DFT (PBE) gives tetragonal Mn2 Sb1 [P4/nmm] (remark: not the ground state) a net moment of 1.63 μB/atom. When Mn2 Sb1 (P4/nmm) is measured, the net moment is 0.58 μB/atom (roughly, on a bulk sample).

AM05 predicts that monoclinic Co1 Cu1(100) [C2/m] (12.1 Å thick) has a net moment of 0.78 μB/atom.

DFT (LDA) gives orthorhombic Cr1 N3 Ti2 [Immm] a net moment of 0.31 μB/atom.

DFT (PBE) gives rhombohedral Co1 Pd1(10-10) [R-3m] (3.9 Å thick) a net moment of 1.15 μB/atom.

DFT (PBEsol) predicts that L12 TiCo3(111) (6.1 Å thick) has a net moment of 0.78 μB/atom.

DFT (PBEsol) gives Ti3VO8 [C222] a net moment of 0.08 μB/atom.

DFT (PBEsol) gives orthorhombic Co1 H3 Zr1 [Cmcm] a net moment of 0.07 μB/atom.

DFT (PBE) predicts that the (010) surface of CrAs [Pnma] (3.6 Å film) has a net moment of 1.34 μB/atom.

DFT (PBE) gives spinel MnIn2O4 (remark: not the ground state) a net moment of 0.71 μB/atom.

DFT (PBE) gives the (0001) surface of Ru3Ga [P63/mmc] (8.7 Å film) a net moment of 0.13 μB/atom.

DFT (PBE) predicts that cubic Cl5 Eu4 F3 [P-43m] has a net moment of 2.33 μB/atom.

DFT (PBE) predicts that orthorhombic Co2 Ni1 Pt1 [Cmmm] has a net moment of 1.13 μB/atom.